Calculated properties

Within r2SCAN+rVV10, K$_{2}$ZnGe$_{2}$O$_{6}$ (C222$_{1}$) is found to have a volume per atom of 15 Å³/atom.
U$_{2}$Ge$_{3}$Si$_{3}$ (Pmmm) was studied in r2SCAN, where its volume per atom equals 18 Å³/atom.
Within r2SCAN, Th$_{2}$ZnGa$_{3}$ (Fmmm) is found to have a volume per atom of 22 Å³/atom.
Within HSE06, Y$_{2}$GeO$_{5}$ (C2/c) is found to have a volume per atom of 14 Å³/atom. In experiments on it, the volume is 14.09 Å³/atom (300 K, diffraction).
Within r2SCAN+rVV10, ZrB$_{12}$ (Fm$\bar{3}$m) is found to have a volume per atom of 8 Å³/atom. Measurements on it find a volume of 7.81 Å³/atom (140 K, diffraction).
Within r2SCAN+rVV10, Sc2SiSe (Cmcm) is found to have a volume per atom of 19 Å³/atom.
Hg$_{7}$Cd$_{24}$TcTe$_{32}$ (P$\bar{4}$3m) was studied in r2SCAN+rVV10, where its volume per atom equals 35 Å³/atom.
Within r2SCAN, ZrIrSi (Pnma) is found to have a volume per atom of 16 Å³/atom.
NbCaN2 (I4_1/amd) was studied in r2SCAN, where its volume per atom equals 12 Å³/atom.
Within HSE06, MgZn$_{4}$Fe$_{4}$Rh$_{3}$O$_{16}$ (C2/m) is found to have a volume per atom of 11 Å³/atom.
Y$_{2}$MgBe$_{2}$Si$_{2}$O$_{10}$ (P2$_{1}$/c) was studied in r2SCAN, where its volume per atom equals 10 Å³/atom.
Within r2SCAN+rVV10, V$_{4}$O$_{5}$F$_{7}$ (P1) is found to have a volume per atom of 12 Å³/atom.
Within HSE06, HfVO$_{4}$ (P2/c) is found to have a volume per atom of 10 Å³/atom.
InSb15Br48 (Cm) was studied in HSE06+D3, where its volume per atom equals 32 Å³/atom.
Within r2SCAN+rVV10, SrPb3S4 (R-3m) is found to have a volume per atom of 27 Å³/atom.
Within r2SCAN, Zr$_{4}$Ru$_{7}$Ge$_{6}$ (Im$\bar{3}$m) is found to have a volume per atom of 16 Å³/atom.
TiTa$_{2}$Se$_{7}$ (C2/m) was studied in r2SCAN+D4, where its volume per atom equals 22 Å³/atom.
Within r2SCAN+rVV10, Y$_{3}$GaTe$_{2}$ (Immm) is found to have a volume per atom of 28 Å³/atom.
Within r2SCAN, ZrGe (P213) is found to have a volume per atom of 20 Å³/atom.
FePO$_{4}$ (Pbca) was studied in r2SCAN+U, where its volume per atom equals 16 Å³/atom. Experiment gives FePO4 (Pbca) a volume of 15.67 Å³/atom (295 K, diffraction).
Si32C32O (Cm) (no spin) was studied in r2SCAN, where its volume per atom equals 10 Å³/atom.
Within r2SCAN, La$_{28}$Pd$_{11}$Pt (Cm) is found to have a volume per atom of 31 Å³/atom.
Within r2SCAN, ZnAl$_{2}$GeN$_{4}$ (Pc) is found to have a volume per atom of 11 Å³/atom.
Within r2SCAN+rVV10, Tl3YS3 (P21/m) is found to have a volume per atom of 28 Å³/atom.
Na$_{5}$Sn$_{2}$ (R$\bar{3}$m) was studied in r2SCAN, where its volume per atom equals 27 Å³/atom.
Sc$_{6}$Mg$_{5}$Hg (Cmmm) was studied in r2SCAN+rVV10, where its volume per atom equals 23 Å³/atom.
Ag$_{7}$Al$_{3}$ (Pmmn) was studied in r2SCAN, where its volume per atom equals 17 Å³/atom.
Within r2SCAN, ZrNiAl (P$\bar{6}$2m) is found to have a volume per atom of 16 Å³/atom.
double perovskite LiLa$_{2}$MoO$_{6}$ was studied in r2SCANh, where its volume per atom equals 12 Å³/atom. As measured, it has a volume of 12.54 Å³/atom (295 K, diffraction).
Li$_{2}$AgSn (F$\bar{4}$3m) was studied in r2SCAN, where its volume per atom equals 18 Å³/atom. As measured, it has a volume of 17.58 Å³/atom (diffraction).
Within r2SCAN, NiPd$_{5}$ (P4/mmm) is found to have a volume per atom of 14 Å³/atom.
Within r2SCAN+U, BaSr7Mn2Ti6O24 (Amm2) is found to have a volume per atom of 12 Å³/atom.